First-principles data

[LAK] SiCl3 in R-3, #148, under 6 GPa pressure: calculated Eg = 5.41 eV
[B3PW91] layered hexagonal MoMgN2, under 12 GPa pressure: calculated Eg = 1.83 eV
[r2SCANh] AgScSrS3 in Cmcm, #63: calculated Eg = 2.26 eV
[LDA (VWN)] Cr5Ti in C2/m, #12, biaxially strained by -0.8% in the (010) plane: calculated Eg = 0.00 eV
[PBEsol+D3] pyrite-type SnO2, +1% [111] uniaxial strain: calculated Eg = 0.45 eV; vs experimental value: unstrained SnO2 (rutile, P42/mnm): band gap 3.5 eV
[r²SCAN] GaIn2AsPSb in Cm, #8 (remark: doubtful: the gap is so narrow that the bands may be crossed or inverted): calculated Eg = 0.14 eV
[HSE] K4GaBr5 in I4, +3% biaxial strain in the (001) plane: calculated Eg = 4.45 eV
[rev-vdW-DF2] BiBa4AsO8 in Cmmm, #65: calculated Eg = 1.64 eV
[B3PW91] Li2Ca2AsP in P-4m2: calculated Eg = 2.94 eV
[HSE] Ga2In2AsP2Sb in P2, #3: calculated Eg = 0.60 eV
[GGA-PBEsol] InLaCa2N in P4/mmm, #123: calculated Eg = 0.00 eV
[HSE] ZnBaOTe in P63mc, #186: calculated Eg = 2.96 eV
[r²SCAN] AuPdTi in I4mm, #107, biaxially strained by -1% in the (110) plane: calculated Eg = 0.00 eV
[HSE] AlGa2BAs4 in P-42m, #111: calculated Eg = 1.18 eV
[r2SCAN-L] Ga2Mg6N in Fm-3m, #225: calculated Eg = 0.00 eV
[r²SCAN] In2CuAgNi2 in P3m1, #156, biaxially strained by -3% in the (11-20) plane: calculated Eg = 0.00 eV
[LDA (VWN)] TlIrTe2 in P-3m1, on the lattice of KIrTe2: calculated Eg = 0.00 eV
[evGW@r2SCAN] TaInO4 in I41/a, #88: calculated Eg = 4.53 eV
[HSE] SnCs2Br2Cl2I2 in Fmmm, #69: calculated Eg = 1.95 eV
[r²SCAN] Pt6SiGe3 in C2/m, #12, +1.6% strain along [100], no Poisson relaxation: calculated Eg = 0.00 eV
[BEEF-vdW] YScCTe in P-3m1, on the lattice of YScCSe: calculated Eg = 0.00 eV
[HSE03] Al3ZnSr2 in Cm, #8: calculated Eg = 0.00 eV
[r2SCAN+rVV10] Au4RhMg2 in I4/mmm, #139: calculated Eg = 0.00 eV
[optB86b-vdW] Au4S4IBr3 in P1, #1: calculated Eg = 0.39 eV
[r²SCAN] ZnCdMg4S6 in P2/m, #10: calculated Eg = 1.99 eV
[vdW-DF3-opt1] InAuMg2 in Cmmm, #65: calculated Eg = 0.00 eV
[HSE] SrN3Br in P21/m, #11, same cell size and shape as SrN3Cl: calculated Eg = 5.05 eV
[r²SCAN] body-centered cubic W, +0.75% [110] uniaxial strain: calculated Eg = 0.00 eV; vs experimental value: unstrained W (Im-3m): band gap 0 eV (a metal, no gap)
[GGA-PBEsol] ErOF in P4/nmm, #129: calculated Eg = 0.23 eV
[HSE06@PBE] rock-salt NaBr: calculated Eg = 5.31 eV; vs experimental value: band gap 7.1 eV
[HSEsol] GaIn2Zn3Pd3Rh3 in Cmm2, #35: calculated Eg = 0.00 eV
[HSE] gamma-Mg2GeO4, -1.5% [001] uniaxial strain: calculated Eg = 5.30 eV; vs experimental value: Mg2GeO4 (spinel, Fd-3m): optical gap 5.1 eV (film, spectroscopic ellipsometry)